First-principles data

Within vdW-DF-cx, LuScSi2O7 [C2] ((001)-plane biaxial strain: +3%) is found to have a computed direct gap E_g,dir of 4.508 eV.
InScN2 [P3m1] was studied in WC (remark: doubtful), where its harmonic mean of the directional hole effective masses equals 0.539 m0.
In experiments on GaAs (F-43m), the volume is 22.59 Å³/atom (diffraction). GaAs (gallium monoarsenide) was studied in MS2, where its volume equals 23.0 Å³ per atom.
CuAl2-type Zr2Rh ((001)-plane biaxial strain: -2.25%) was studied in PET-OMat-S (machine-learned potential), where its strain energy equals 9.612 meV atom⁻¹ and its average in-plane stress (tensile positive) equals -3.050 GPa.
Within DFT-PBEsol, MnCoPtNi [Pmm2] ((100)-plane biaxial strain: +1%) is found to have a magnetization M of 1.51 μB/atom.
Within DFT-PBE, LuY2Ni2 [Pnnm] is found to have a ΔE_f of -0.38 eV/atom.
Within MACE-MPA-0 (machine-learned potential), InAlPAs [Pmm2] (remark: without LO-TO splitting) is found to have a highest optical phonon frequency at Γ of 382 1/cm.
CoMn [R-3m] (sheared by +2.4% between the [11-20] and [0001] axes) was studied in MEAM (force field), where its strain energy equals 1.090 meV atom⁻¹ and its τ equals 1.263 GPa.
In experiments on unstrained PbTiO3 (I4/m), the volume is 14.65 Å³/atom (293 K, diffraction). pre-perovskite PbTiO3 [I4/m] (-1.5% biaxial strain in the (110) plane) was studied in MACE-MPA-0 (machine-learned potential), where its volume equals 15.1 Å³ per atom.
ZrReS4 [P-6m2] was studied in DFT-PBE (remark: doubtful: it includes the strain energy of another functional's geometry), where its ΔE_f equals -0.84 eV/atom.
Co4GeSi [P-6m2] was studied in DFT-PBE, where its unit-cell edge length a equals 3.944 Å, its lattice parameter c equals 4.953 Å, its D_calc equals 8.374 g/cm^3 and its mean nearest-neighbour distance equals 2.327 Å.
Within SevenNet-l3i5 (machine-learned potential), RhAg2Cu2Al5 [Cm] is found to have a ΔE_f of -0.29 eV/atom.